DFT results

tetragonal Ni₂B (I4/mcm), [001] axis strained uniaxially by -1.2% / DFT-r2SCAN / volume 8.5 Å³ per atom [measured: unstrained Ni2B (I4/mcm): volume 8.82 Å³/atom (diffraction)]
cubic TiWZn₄ (F4̄3m) / HSE12 / volume 14.2 Å³ per atom
tetragonal GeZr₃O₈ (I4̄2m) / r2SCAN+rVV10 / volume 10.9 Å³ per atom [measured: volume 10.91 Å³/atom (diffraction)]
tetragonal YMn₂Sn₂ (I4/mmm) / DFT-r2SCAN (remark: not the ground state) / volume 22.5 Å³ per atom
beta-TaNO, +1% equibiaxial strain in (001) / DFT-r2SCAN / volume 10.8 Å³ per atom [measured: unstrained TaNO (P21/c): volume 10.66 Å³/atom (diffraction)]
Y2Mn2CoCuGe4 (C222) / MACE-MPA-0 (machine-learned potential) / volume 17.1 Å³ per atom
Zn2STe (P3m1), +1% uniaxial strain along [11-20] / MACE-MPA-0 (machine-learned potential) / volume 25.1 Å³ per atom
trigonal ZrPt₂S₂Te₄ (P3m1), +2.25% equibiaxial strain in (0001) / BEEF-vdW / volume 26.2 Å³ per atom
rhombohedral Zn₄N₂BrI (R3̄m) / DFT-HSE06 / volume 15.6 Å³ per atom
tetragonal Fe₂CoPtNi₂ (P4mm), -1.6% equibiaxial strain in (110) / PET-OMat-S (machine-learned potential) / volume 11.9 Å³ per atom
triclinic Ag₄Zn₂SnGeS₈ (P1) / BEEF-vdW / volume 23.5 Å³ per atom
monoclinic P₂S (P2₁/m) / PET-MAD-S 1.6+D3(BJ) (machine-learned potential) / volume 19.3 Å³ per atom
trigonal MgCd₂ZnSe₄ (P3m1) / PET-MAD-S 1.6 (machine-learned potential) / volume 26.7 Å³ per atom
tetragonal SrCoSi₆ (P4/mmm) / vdW-DF2 / volume 18.0 Å³ per atom
trigonal Hf₂NbSe₂Te₄ (P3m1) / r2SCAN+rVV10 / volume 27.6 Å³ per atom
HfZrSe2Te2 (Cm), -1.5% biaxial strain in the (100) plane / r2SCAN+D3(BJ)-ATM / volume 27.8 Å³ per atom